Compound  Space group  Functional  Remark  Net magnetic moment [μB/atom]  measured
full-Heusler FeCo2Ga  -  r²SCAN  -  1.29  saturation moment per atom 1.292 μB
neodymium cuprate  #139  HSE  doubtful  0.71  -
SmHfSi (samarium hafnium silicide)  #139  WC  -  2.09  -
Fe-Pt-Pd compound Fe4Pt3Pd  #47  HSE  -  1.87  -